Simulation summary

rhombohedral potassium metaniobate, started as R3m by GGA-PBE (remark: doubtful: it includes the strain energy of another functional's geometry) -> formation enthalpy -2.54 eV/atom [experimental value: KNbO3 (orthorhombic perovskite, Amm2): formation enthalpy = -1336 kJ/mol (powder, 298 K, oxide melt solution calorimetry with thermochemical cycle)]
ordered Cd0.6Hg0.4Te (R3m, No. 160), +1% biaxial strain in the (100) plane by GGA-PBE -> volume per atom 36.9 A^3/atom
Al2Ga4P5As (Pmm2, No. 25) by GGA-PBEsol -> electron effective mass m* 0.36 m0
Ga4Sb3Bi (P-4m2, No. 115) by GGA-PBE -> formation enthalpy -0.11 eV/atom